Calculated properties

PBE+D3(BJ) predicts that monoclinic Sn$_4$S$_3$Se$_3$Te$_2$ [Pm] (using the Pt$_4$S$_3$Se$_3$Te$_2$ cell parameters) has an avg. NN distance r$_{NN}$ of 2.608 Å and an average distance from the Sn site to its 6 nearest neighbors of 2.659 Å. RPBE predicts that tetragonal HfSnO$_4$ [P$\bar{4}$m2] has a cell volume per atom of 12.1 Å3/atom. r2SCAN gives CrTiHfN3 [I4mm] (+2.25% shear strain between [110] and [001]) a mean density of states in a window of roughly ±0.2 eV centred on E$_F$ of 0.358 states/eV per atom, a DOS spin polarization near E$_F$ of 1.96 % and a largest local spin magnetic moment μ$_{spin}$ of 2.756 Bohr magnetons. r2SCAN gives LiNbO3-type manganese titanate (pressurized to 8 GPa) (remark: doubtful) an electron effective mass of 2.13 m_0. PET-OMAD-S (machine-learned potential) gives SrZrGe2Si2 [Imm2] a lowest Γ-point phonon frequency excluding acoustic modes (imaginary reported as negative) of 32.43 cm⁻¹. PET-OMat-S (machine-learned potential) gives cubic PbTiO3 [Pm-3m] (at 8 GPa) a cell volume per atom of 12.0 Å3/atom. Measurements on PbTiO3 (P4mm) at ambient pressure find a volume of 12.67 Å³/atom (158 K, diffraction). EAM (force field) gives tetragonal ZrAl [P4/mmm] a cell volume per atom of 20.9 Å3/atom. r2SCAN gives tetragonal BaTiO3 [P4mm] (-1.2% biaxial strain in the (110) plane) a cell volume per atom of 12.7 Å3/atom. In the lab, unstrained BaTiO3 (P4mm) shows a volume of 12.86 Å³/atom (diffraction). PBEsol predicts that monoclinic Nb$_2$WTiO$_8$ [Pm] has a heat of formation of -2.59 eV per atom. optB88-vdW predicts that trigonal Zr$_3$V$_3$C$_4$ [P3m1] has a magnetic moment of 0.19 μ_B/atom. TPSS gives cubic Sn$_2$HfTiO$_6$ [Fm$\bar{3}$m] a computed E$_{gap}$ of 1.79 eV. PBE gives cubic PdSb (palladium antimonide) [F$\bar{4}$3m] (remark: doubtful) a ⟨v$_F$⟩ of 7.967 10⁵ m/s.